DFT results

According to DFT (r2SCAN), Cu2 Ga4 Nd1 Zn2 (P4/mmm) has a volume of 16.2 Å³ per atom.
At the DFT (PBE) level, Lu1 Pd2 Sn1 (Fm-3m) shows a volume of 19.0 Å³ per atom. Measurements on Lu1 Pd2 Sn1 (Fm-3m) find a volume of 18.34 Å³/atom (diffraction).